Computed values

1. β-silicon nitride (No. 176): PET-OMAD-S (machine-learned potential) atomic volume 10.5 Å3/atom [lab value: volume = 10.39 Å³/atom (200 K, diffraction)]